DFT results

With r²SCAN, we obtain for orthorhombic KAuS2 (Pmmm) (NSP calculation) a volume of 26.2 Å³ per atom. Calculations on orthorhombic TlInSe2 (Cmc21) with rev-vdW-DF2 yield a volume of 31.6 Å³ per atom. In the lab, TlInSe2 (I4/mcm) shows a volume of 27.77 Å³/atom (diffraction).